* IrBaO3 (space group Pm-3m, No. 221): revPBE magnetic moment per atom 0.00 μB per atom; vs experimental value: IrBaO3 (9-layer polytype, C2/m): saturation moment per atom = 0.006 μB (5 K, magnetisation)